Experimentally, Cu2ZnSiS4 (Pmn21) has a band gap of 3.04 eV (orthorhombic, wurtzite-derived). DD-RSH-CAM gives Cu2ZnSiS4 (space group Pmn21) a computed band gap of 3.31 eV.
GGA-PBEsol predicts that In2GaP2As (space group I-4m2) (+3% biaxial strain in the (001) plane) has a computed band gap of 0.26 eV.
rVV10 predicts that Cu2CrS4 (space group I-42m) (at 4 GPa) has a computed band gap of 0.30 eV.
DD-r2SCANH gives In7P5As2 (space group R3m) a computed band gap of 0.97 eV.
DFT-LDA gives MgRh5 (space group R32) (at 12 GPa) a computed band gap of 0.00 eV.
HSE predicts that TiTa2NbC4 (space group Pmm2) has a computed band gap of 0.00 eV.
HSE gives Ba2CaB2Te2Se4 (space group P-1) a computed band gap of 2.12 eV.
HSE gives Bi2Si2O7 (space group C2/m) a computed band gap of 3.48 eV.
HISS gives Hf2ZrGa3 (space group Cmmm) a computed band gap of 0.00 eV.
In experiments on SnI4 (Pa-3), the optical gap is 2.6 eV (film, UV-vis absorption). MS2 gives SnI4 (space group P-43m) a computed band gap of 1.89 eV.
DD-r2SCANH gives Cd2HgAsI3 (space group Pm) a computed band gap of 2.17 eV.
PBE0 predicts that InGaV2O8 (space group C2/m) has a computed band gap of 5.45 eV.
HSE gives BaAu2Sn2 (space group I4/mmm) a computed band gap of 0.00 eV.
Experimentally, Si2Te3 (hexagonal, P-31c) has a band gap of 1.89 eV. HSE predicts that Si2Te3 (space group R-3m) has a computed band gap of 0.00 eV.
GLLB-SC gives CdHg2ZnS4 (space group Cm) (-1% uniaxial strain along [100]) a computed band gap of 1.19 eV.
r2SCAN+D3(BJ) gives Ca3SrTa2O9 (space group P63/m) a computed band gap of 5.18 eV.
Experimentally, unstrained RuSi (P213) has a band gap of 0.26 eV (electrical transport). GGA-PBEsol gives RuSi (space group P4/nmm) (on the lattice of PtSi) a computed band gap of 0.00 eV.
WC predicts that Ca4N2ClI (space group P-6m2) has a computed band gap of 2.30 eV.
r2SCAN0 gives ScO2 (space group C2/m) (-1.5% uniaxial strain along [100]) a computed band gap of 6.34 eV.
HISS predicts that LiNaNb2S6 (space group Pmm2) has a computed band gap of 1.36 eV.
TASK predicts that ordered In0.25Al0.75N (space group R3m) (+3.6% biaxial strain in the (0001) plane, other dimensions held) has a computed band gap of 2.38 eV.
DD-RSH-CAM predicts that BaMg2As2 (space group P-3m1) (on the lattice of BaMg2P2) has a computed band gap of 1.65 eV.
HSE12 gives V5FeRu2 (space group Cmmm) a computed band gap of 0.00 eV.
In the lab, Li3TaO4 (alloy, Fm-3m) shows a band gap of 4.65 eV. DSH gives Li3TaO4 (space group C2/m) a computed band gap of 5.53 eV.
TASK predicts that RbBrCl2 (space group R-3m) has a computed band gap of 3.08 eV.
B3LYP predicts that AlBP2 (space group R3m) (+1.2% shear strain between [1-100] and [0001]) has a computed band gap of 1.86 eV.
GGA-PBEsol predicts that Rb2BaThSe4 (space group P2/m) has a computed band gap of 1.91 eV.
HSE gives SrPtGe2Si (space group I4mm) a computed band gap of 0.00 eV.
HSE12s gives Pd5Ag (space group P4/mmm) a computed band gap of 0.00 eV.
Experimentally, ZnTe (F-43m) has a band gap of 2.39 eV (2 K). r2SCAN0 gives ZnTe (space group R3m) a computed band gap of 3.25 eV.
HSE03 gives YAuOSe (space group Cmme) a computed band gap of 1.15 eV.
sX-LDA predicts that AuInSTe (space group Cc) has a computed band gap of 1.98 eV.